crystal & symmetry & observed & theory & effective isotropic shear modulus μ [GPa] & aggregate Young's modulus [GPa] & isotropic Poisson's ratio & c11 [GPa] & c12 [GPa] & c13 [GPa] \\
\hline
MgCr2O4 & Cmcm & - & vdW-DF2 & 80.7 & 209 & 0.294 & 321 & 103 & 64.6 \\
wurtzite BeO & #186 & shear modulus = 165 GPa (293 K, polycrystal average from single-crystal data), Young's modulus = 345 GPa (ceramic, 99.5% pure), Poisson's ratio = 0.201 (isotropic average of measured elastic constants), C11 = 460 GPa (from X-ray data), C12 = 126.5 GPa (wurtzite, single crystal, 298 K, adiabatic), C13 = 88.5 GPa (hexagonal) & r2SCAN+D3 & 169 & 408 & 0.204 & 470 & 129 & 89.1 \\